Computed values

rSCAN gives cubic RhSi2 (Fm-3m) a ΔH_f of -0.44 eV per atom.
RPA@PBEsol gives trigonal V2Co (P-3m1) (remark: doubtful: it includes the strain energy of another functional's geometry) a ΔH_f of -0.07 eV per atom.
DFT-PBEsol predicts that PdNi2CoIn2 (Cmmm) has a ΔH_f of 0.14 eV per atom.
MS-PBEl predicts that monoclinic VPtSe3Te (Cm) (remark: doubtful: it includes the strain energy of another functional's geometry) has a ΔH_f of -0.49 eV per atom.
DFT-r2SCAN gives cubic double perovskite lead cobalt tungstate a ΔH_f of -1.69 eV per atom.
DFT-HSE06 gives cubic MnCo2Zn (Fm-3m) (remark: doubtful) a ΔH_f of -0.09 eV per atom.
MACE-MPA-0 (machine-learned potential) predicts that monoclinic TaW2Ti4V2 (C2/m) has a ΔH_f of 0.01 eV per atom.
RPA@r2SCAN gives D022 zirconium trialuminide a ΔH_f of -0.49 eV per atom. In the lab, ZrAl3 (D023 tetragonal (tI16), I4/mmm) shows a formation enthalpy of -206.4 kJ/mol, or -0.5348 eV/atom (298 K, solution calorimetry in liquid Al).
PET-OMAD-S (machine-learned potential) predicts that tetragonal ZrRhAl5 (P4/mmm) has a ΔH_f of -0.63 eV per atom.
TM gives hexagonal Zr2FeN (P63/mmc) a ΔH_f of -0.78 eV per atom.
DFT-r2SCAN predicts that tetragonal TiGaPt10P2 (I4/mmm) has a ΔH_f of -0.61 eV per atom.
DFT-PBEsol gives Lu6AsS4 (Cmcm) a ΔH_f of -1.69 eV per atom.